Computed values

Task: estimate the r²SCAN result for Cr3Si-type Nb$_{3}$Rh (ε_[110] = +1%, uniaxial).
Answer: atomic volume 17.1 Å³/atom
Experiment gives unstrained Nb3Rh (Pm-3n) a volume of 16.73 Å³/atom (diffraction).

Task: estimate the optB86b-vdW result for Li4OBr2 [I4/mmm].
Answer: calculated smallest valence-to-conduction band gap at the same k-point 4.827 eV

Task: estimate the optB88-vdW result for Ca2NiPtIn4 [Amm2].
Answer: calculated bandgap energy 0.00 eV

Q: What does LDA give for CaOsRuO$_{6}$ [No. 149] (in the SrOsRuO$_{6}$ lattice)?
A: The maximum spin magnetic moment on a single atom is 0.000 μB.

Q: What does OFR2 give for SrFeIrSe$_{6}$ [No. 149]?
A: The formation enthalpy is -0.52 eV/atom.

Q: What does HSE06 give for TiGeO$_{4}$ [No. 119]?
A: The calculated bandgap energy is 4.04 eV.

Q: What does SevenNet-l3i5 (machine-learned potential) give for ScSbNi$_{2}$O$_{6}$ [No. 146] (ε$_{biax}$ = -1.5% in the (11$\bar{2}$0) plane) (remark: not the ground state; without LO-TO splitting)?
A: The highest-frequency Γ mode without LO–TO splitting is 678 cm^-1.
Experimentally, unstrained ScSbNi2O6 (R3) has a highest zone-centre phonon of 723 cm⁻¹ (polycrystal, unpolarised Raman).

Q: What does PET-OMAD-S (machine-learned potential) give for PtAl$_{4}$Si [No. 166]?
A: The C$_{44}$ is 35.85 GPa, the Poisson's ratio from the Hill-averaged bulk and shear moduli is 0.316, the longitudinal sound velocity v$_{l}$ (polycrystalline) is 5.421 km/s, the transverse sound velocity v$_{t}$ of the polycrystalline aggregate is 2.810 km/s and the Debye characteristic temperature from elastic data is 362.1 K.

Task: estimate the r²SCAN result for Hf5Hg [P4/mmm] (remark: without LO-TO splitting).
Answer: highest-frequency Γ mode without LO–TO splitting 142 cm^-1

Task: estimate the HSEsol result for In$_{2}$AuAg [No. 225].
Answer: near-Fermi-level density of states (DOS, window half-width ≈ 0.2 eV) 0.349 states/eV per atom

Task: estimate the PBEsol result for Ga4P2AsSb [P3m1].
Answer: Voigt–Reuss–Hill shear modulus 38.61 GPa, Young's modulus E in the Hill approximation 97.31 GPa, C$_{11}$ 121.1 GPa, C$_{12}$ 48.31 GPa, C$_{13}$ 29.82 GPa and C$_{33}$ 150.8 GPa

Q: What does PBEsol give for Y$_{4}$ZnGa$_{3}$ [No. 123]?
A: The formation enthalpy is -0.59 eV/atom.